Compound & Space group & Functional & Remark & Result & measured \\
\hline
F2 O1 Ti1 & R$\bar{3}$ & r2SCAN & - & mass per unit volume 2.42 g/cm3; energy relative to competing phases 50 meV per atom; E$_{coh}$ 5.84 eV atom⁻¹ & F2 O1 Ti1 (cubic, Pm-3m): density 3.09 g/cm³ (X-ray diffraction) \\
Cr1 F3 & Fd$\bar{3}$m & r2SCAN+U & - & current spin polarization along the optimal direction 0.0 %; maximum altermagnetic splitting ΔE$_{max}$ 0.00 eV; average AM spin splitting 0.000 eV; energy by which the lowest altermagnetic ordering is favored over its best non-AM competitor 0.0 meV per magnetic atom & - \\
Na1 Rh1 S2 & R$\bar{3}$m & PBEsol, quasi-harmonic to first order & - & direction-averaged linear CTE at room temperature from PBEsol 13.9 ×10⁻⁶ K⁻¹; average linear thermal expansion coefficient from 300 to 1000 K calculated with PBEsol 14.8 ×10⁻⁶ K⁻¹; average Grüneisen parameter at room temperature (PBEsol) 1.27; (∂P/∂T)_V at room temperature from PBEsol 2.71 MPa/K & - \\
Ca2 O1 Sn1 Sr1 & P4/mmm & r2SCAN & - & modulus of rigidity 46 GPa; elastic modulus (E) 109 GPa & - \\
B2 Bi1 Na1 O6 & R$\bar{3}$ & r2SCAN & - & calculated minimum direct energy gap 2.58 eV & - \\
Ca1 I3 Tl1 & R3c & r2SCAN & - & r2SCAN high-frequency relative permittivity 4.05 & - \\
3R-NbSe$_{2}$ & - & PBE & - & V/N 24.3 Å³ per atom & volume 21.62 Å³/atom (diffraction) \\
La1 Mo1 O4 & I4$_{1}$/a & r2SCAN & the magnetic order is undecided & maximum local moment m$_{max}$ 0.43 μ_B; saturation magnetization 0.14 T; energy of the lowest non-ferromagnetic order relative to the ferromagnetic state 0.0 meV per magnetic atom & - \\